| Formula | Symmetry | Functional | Remark | Result | experimental value |
|---|---|---|---|---|---|
| high-temperature tetragonal NbO(PO4) | - | hybrid DFT (HSE06) | - | computed minimum direct energy gap 5.28 eV; computed E_g (with SOC) 4.99 eV; D_calc 3.95 g/cm^3; signed distance to the hull of all other phases (positive above) 22 meV/atom | - |
| monoclinic InAlN2 | Cm | r2SCAN+rVV10 | - | D_calc 5.54 g/cm^3; signed distance to the hull of all other phases (positive above) 58 meV/atom; cohesive energy per atom 4.85 eV/atom | - |
| hexagonal AgAl3 (10-10) | P6_3/mmc | r2SCAN+rVV10 | - | work function Φ 4.16 eV | - |
| triclinic Cu11Cd6Sn5RuSiTe18Se6 | P1 | r2SCAN+rVV10 | - | elastic shear modulus 20 GPa; Young modulus 54 GPa | - |
| orthorhombic Ru3GaAs2 (101) | Pnma | DFT (r2SCAN) | on (101), C next to Ga and Ru, H to Ru | E_FS(CH4 dissociation, adjacent fragments, r²SCAN) -0.37 eV | - |
| triclinic NbTeSeI2 | P-1 | r2SCAN+rVV10 | - | atomic volume 32.1 Å³/atom | - |
| triclinic TlBe31AsTe31 | P1 | DFT (r2SCAN) | - | atomic volume 22.9 Å³/atom | - |
| rhombohedral LuScAs2 | R-3m | DFT (r2SCAN) | - | formation energy per atom -1.64 eV/atom | - |
| orthorhombic Zr8Ga3Ge11AsTe | Amm2 | DFT (r2SCAN) | - | D_calc 7.17 g/cm^3; signed distance to the hull of all other phases (positive above) 23 meV/atom; cohesive energy per atom 4.93 eV/atom; N(E_F) 0.27 per eV per atom | - |
| tetragonal Pt2AuAl (110) | P4/mbm | DFT (r2SCAN) | perhaps lowered by a distortion | surface energy 1.66 J m⁻² | - |
| orthorhombic TaVS4 | Pmc2_1 | r2SCAN+rVV10 | - | energy barrier for interlayer sliding 1.51 meV Å⁻²; barrier height for layer gliding (at the higher-barrier gap where there are two) 1.51 meV Å⁻² | - |
| RbMgF3 | Cmcm | hybrid DFT (HSE06) | - | computed minimum direct energy gap 8.88 eV | - |
| rhombohedral ThNF | R-3m | r2SCAN+rVV10 | - | computed minimum direct energy gap 2.06 eV | - |
| trigonal CaFe4O7 | P-3 | r2SCAN+U | - | formation energy per atom -1.96 eV/atom | - |
| alpha-GeSe | - | DFT (r2SCAN) | - | incompressibility 23 GPa | bulk modulus 37.9 GPa |
| cubic CaPdGe3 (100) | Pm-3n | DFT (r2SCAN) | - | surface energy 0.66 J m⁻² | - |